BN (F-43m): theory against experiment

Longitudinal speed of sound
- calculated, LAK: 16.42 km/s
- calculated, r2SCAN+D4: 16.34 km/s
- calculated, PET-MAD-S 1.6 (machine-learned potential): 15.59 km/s
- calculated, PET-OMat-S+D3(BJ) (machine-learned potential): 15.67 km/s
- calculated, PBE+D3: 16.06 km/s
- calculated, PET-OMAD-S+D3(BJ) (machine-learned potential): 15.26 km/s
- calculated, PBE: 15.94 km/s
- calculated, PET-OMAD-S (machine-learned potential): 15.2 km/s
- calculated, PBEsol+D3(BJ): 16.1 km/s
- calculated, r2SCAN: 16.29 km/s
- calculated, MACE-MPA-0 (machine-learned potential): 14.88 km/s
- calculated, PBEsol: 16.06 km/s
- calculated, r2SCAN+rVV10: 16.32 km/s
- calculated, LDA: 16.15 km/s
- expt.: 16420 m/s, or 16.42 km/s (zincblende, orientational average, from measured elastic moduli)
- expt.: 16000 m/s, or 16 km/s (zinc blende, orientational average, inelastic X-ray scattering)
- expt.: 16365 m/s, or 16.365 km/s (cubic, polycrystal, sintered single-phase compact)

Hole mobility at 300 K
- calculated, PBEsol on HSE06 bands+SOC: 345 cm²/(V s)
- expt.: 500 cm²/(V s) (cubic, 300 K, p-type, acceptor concentration 5e18 cm-3)

Lattice thermal conductivity at 300 K
- calculated, PET-MAD-S 1.6 (machine-learned potential): 839.2 W/(m K)
- calculated, r2SCAN: 836 W/(m K)
- calculated, PBEsol: 887.7 W/(m K)
- calculated, rVV10: 712.3 W/(m K)
- calculated, Boltzmann equation in the hybrid HSE06: 971 W/(m K)
- calculated, rev-vdW-DF2: 818.5 W/(m K)
- calculated, Boltzmann equation in r2SCAN+rVV10: 867.9 W/(m K)
- calculated, PET-OMat-S (machine-learned potential): 747.7 W/(m K)
- calculated, PET-OMat-S+D3(BJ) (machine-learned potential): 802.9 W/(m K)
- calculated, Boltzmann equation in PET-MAD, on a structure that the potential relaxed and DFT didn't, by the Boltzmann equation in a learned potential: 845.3 W/(m K)
- calculated, PET-OMAD-S (machine-learned potential): 814.5 W/(m K)
- calculated, Boltzmann equation in r2SCAN: 849.9 W/(m K)
- calculated, r2SCAN+rVV10: 833.4 W/(m K)
- expt.: 6 W/(cm K), or 600 W/(m K) (thermal conductivity, cubic, polycrystal)
- expt.: 7.4 W/(cm K), or 740 W/(m K) (thermal conductivity, zinc blende, 300 K, highest experimentally achieved)
- expt.: 760 W/(m K) (thermal conductivity, 300 K)
- expt.: 748 W/(m K) (thermal conductivity, cubic, 300 K)